First-principles data

1. WMoS3Se (space group #31), ultrathin sheet, 3L: HSE06+D3 cleavage energy Ecl 0.39 J m-2
2. KAcSeTe (space group #160), (11-20) surface plane, d_slab = 9.3 Å: PBEsol ionization potential (IP) 4.40 eV
3. Nb2Au, (100) surface slab, thickness ≈ 8 Å, Zr substituted for the outermost Nb: HSE06 WF 3.54 eV
4. GaAlNAs (space group #17), (110) surface plane, d_slab = 3.6 Å: PET-OMAD-S (machine-learned potential) E_surf 0.29 J m-2
5. Y2Co5Ni5 (space group Pmmm), Pt substituting for Co (next to 3 Co and 5 Ni), 1 in 10: r2SCAN near-Fermi-level density of states (DOS, window half-width ≈ 0.4 eV) 0.817 states/eV per atom, electron spin polarization in an energy window around EF -61.45 %, total magnetic moment per cell 19.36 μB, maximum local spin moment 1.944 μB
6. LuScO3 (space group #194), lanthanum dopant on a scandium site, 1 of 6 replaced: PBEsol (remark: doubtful: two programs disagree under PBEsol) energy of substitution 1.69 eV
7. Rb2LiTiCl6 (space group P-3m1): PBEsol+DMFT long-time d-shell moment in the paramagnet (maximum over sites) 0.994 μB, largest unscreened (instantaneous) d-shell local moment 1.390 μB
8. YRu6As4 (space group P-6m2), Pb substituting for As (9-fold site), 1 in 12: HSE06 near-Fermi-level density of states (DOS, window half-width ≈ 0.4 eV) 0.353 states/eV per atom
9. RhPtAl2 (space group Cmmm), neutral Pt vacancy, 32-atom cell: r2SCAN near-Fermi-level density of states (DOS, window half-width ≈ 0.4 eV) 0.301 states/eV per atom
10. chalcopyrite CuGaSe2 (space group I-42d), (110) surface, 7.9 Å film: r2SCAN avg. NN distance rNN 2.361 angstrom, extent of the slab's atomic coordinates along the surface normal 6.675 angstrom, minimum interatomic distance 2.308 angstrom
11. In2Al4PSb5 (space group #1), neutral indium-on-antimony antisite (site 3 of 5), 24-atom supercell, elemental reference states: LDA (remark: doubtful: it includes the strain energy of another functional's geometry) E_form 1.79 eV
12. YZrAs (space group P4/nmm), (100) surface, 6.1 Å film: AM05 WF 2.88 eV
13. CoAu2Cu3Sn6 (space group #156), neutral copper vacancy (next to 1 Au, 1 Cu and 6 Sn), 36 atoms/cell: r2SCAN avg. 1NN radial relaxation around the defect (+ outward, − inward) -0.081 angstrom, maximum atomic displacement in the host lattice 0.126 angstrom
14. Nb2CrMn (space group #123), neutral manganese vacancy, 32 atoms/cell: HSE06 near-Fermi-level density of states (DOS, window half-width ≈ 0.4 eV) 0.603 states/eV per atom
15. Ti3Co4Cu (space group #166), neutral copper-on-titanium antisite (8-fold site), 32-atom supercell, elemental reference states: PET-OMat-S (machine-learned potential) E_form 1.16 eV
16. FeZn2 (space group #63): HSE06 near-Fermi-level density of states (DOS, window half-width ≈ 0.2 eV) 0.267 states/eV per atom, electron spin polarization in an energy window around EF -15.50 %, maximum local spin moment 2.999 μB
17. BaTiF6 (space group R-3m), (11-20) surface, 11.1 Å film: HSE06 ionization potential (IP) 10.61 eV
18. CdHg3ZnS5 (space group #8), neutral sulfur vacancy (site 3 of 5), 30 atoms/cell: HISS+SOC calculated maximum gap around the Fermi energy 1.808 eV, calculated HOMO-LUMO energy gap ΔEHL 1.808 eV
19. LaTaO4 (space group #88), (001) surface plane, d_slab = 11.5 Å: HSE06 ionization potential (IP) 7.88 eV
20. Ba2PdAu6Si (space group #166), neutral barium vacancy, 30 atoms/cell: HSE06 near-Fermi-level density of states (DOS, window half-width ≈ 0.4 eV) 0.297 states/eV per atom
21. In4Ga3AlSb8 (space group Cm), Si substituting for Ga (site 2 of 3), 1 in 6: BEEF-vdW calculated HOMO-LUMO energy gap ΔEHL 0.000 eV
22. Sr2Sb2Te (space group #139), (100) surface plane, d_slab = 4.3 Å: r²SCAN+SOC (remark: doubtful: it includes the strain energy of another functional's geometry) E_surf 0.32 J m-2
23. MgZrPtPd (space group #216): EAM (force field) lowest optical phonon frequency at Γ (imaginary shown as negative) 112.5 cm⁻¹
24. In2Ga2AlAs5 (space group I-4m2), neutral As-on-In antisite, 30-atom cell, from the pure elements: HSE06 (remark: doubtful: it includes the strain energy of another functional's geometry) E_form 2.13 eV
25. NbRh (space group #10), gold dopant on a rhodium site (site 2 of 2), 1 of 12 replaced: AM05 (remark: doubtful: it includes the strain energy of another functional's geometry) energy of substitution 0.38 eV
26. IrPtNi3Al5 (space group #99): PBEsol C33 229.9 GPa, C44 116.7 GPa, Poisson's ratio (Hill) 0.324, longitudinal sound velocity vl (polycrystalline) 5.664 km s⁻¹, transverse sound velocity vt of the polycrystalline aggregate 2.889 km s⁻¹, Debye temperature (elastic) 414.2 K
27. SnO (space group #19): EV93 calculated energy band gap 1.00 eV [experiment: SnO (P4/nmm): band gap = 0.7 eV]
28. CdO (space group #194), (0001) surface plane, d_slab = 9.5 Å: HSE06 electron affinity χ 4.31 eV
29. Nb2W2S5Te3 (space group #156), bismuth dopant on a niobium site (site 2 of 2), 1 of 6 replaced: MS-B86bl near-Fermi-level density of states (DOS, window half-width ≈ 0.4 eV) 0.464 states/eV per atom
30. Heusler FeCo2Ge (space group Fm-3m), Zn substituting for Fe, 1 in 8: LDA near-Fermi-level density of states (DOS, window half-width ≈ 0.4 eV) 1.157 states/eV per atom, electron spin polarization in an energy window around EF -62.08 %, total magnetic moment per cell 37.61 μB, maximum local spin moment 2.709 μB
31. Ba4PdCuZn2 (space group P-6m2), Au substituting for Pd, 1 in 4: HSE06 near-Fermi-level density of states (DOS, window half-width ≈ 0.4 eV) 0.723 states/eV per atom
32. MgPtPdAg (space group #47), neutral palladium-on-platinum antisite, 32 atoms/cell: HISS near-Fermi-level density of states (DOS, window half-width ≈ 0.4 eV) 0.251 states/eV per atom